Computed values

When bismuth selenide iodide (Pnma, #62) is calculated with optB86b-vdW, the cell volume per atom is 33 Å³/atom. Experiment gives BiSeI (Pnma) a volume of 32.34 Å³/atom (293 K, diffraction).
We ran r²SCAN+U on LiMn2ScO6 (R3, #146) and found that its cell volume per atom is 10 Å³/atom.
We ran PBE on sodium hexafluoroniobate(V) (Fm-3m, #225) and found that its cell volume per atom is 19 Å³/atom.
When Cl2·H2O (P21, #4) is calculated with r²SCAN+D4, the cell volume per atom is 17 Å³/atom.
We ran r²SCAN+rVV10 on KCrVO6 (P-1, #2) and found that its cell volume per atom is 14 Å³/atom.
We ran r²SCAN+rVV10 on NiMn2S3 (P6322, #182) and found that its cell volume per atom is 16 Å³/atom.
We ran r2SCAN on Hf2Nb7B2C9 (Cmmm) (no spin) and found that its cell volume per atom is 11 Å³/atom.
We ran r²SCAN+rVV10 on Fe2OF3 (C2/m, #12) and found that its cell volume per atom is 11 Å³/atom.
When RbGe3AsS5 (P1, #1) is calculated with r²SCAN+rVV10, the cell volume per atom is 25 Å³/atom.
When Hf2CoCuGa2 (P3m1, #156) is calculated with r2SCAN, the cell volume per atom is 16 Å³/atom.
We ran r²SCAN+rVV10 on ordered Hg0.5Cd0.5S (P3m1, #156) and found that its cell volume per atom is 25 Å³/atom.
When LuReB4 (Cmmm, #65) is calculated with r2SCAN, the cell volume per atom is 10 Å³/atom.
When ordered Ga0.5Al0.5GeTe (R3m, #160) is calculated with r2SCAN, the cell volume per atom is 29 Å³/atom.
We ran r²SCAN+rVV10 on ordered Cs1.5Na0.5Br (P-3m1, #164) and found that its cell volume per atom is 57 Å³/atom.
When Ge2ON2 (Cmc21, #36) is calculated with r2SCAN, the cell volume per atom is 14 Å³/atom. In experiments on it, the volume is 13.68 Å³/atom (diffraction).
We ran r²SCAN+rVV10 on AgCuCl2 (R3m, #160) and found that its cell volume per atom is 20 Å³/atom.
When Ir3As2P4 (P21/c, #14) is calculated with r2SCAN, the cell volume per atom is 16 Å³/atom.
When Al(OH)2F (P-1, #2) is calculated with rev-vdW-DF2, the cell volume per atom is 9 Å³/atom.
When BaMnNiAs2 (P4/nmm, #129) is calculated with PBE, the cell volume per atom is 21 Å³/atom.
When Sr2Sb2O2Se3 (C2/c, #15) is calculated with r2SCAN, the cell volume per atom is 25 Å³/atom. In the lab, Sr2Sb2O2Se3 (P21/c) shows a volume of 24.05 Å³/atom (295 K, diffraction).
We ran r²SCAN+rVV10 on CsBa2BrCl4 (I4/mcm, #140) and found that its cell volume per atom is 34 Å³/atom.
We ran r²SCAN+rVV10 on NaMn4AsTe3 (P4mm) and found that its cell volume per atom is 28 Å³/atom.
When Mn3Fe2B2 (C2/c) is calculated with r2SCAN, the cell volume per atom is 11 Å³/atom.
We ran r2SCAN on SrVHO2 (P4/mmm, #123) and found that its cell volume per atom is 11 Å³/atom.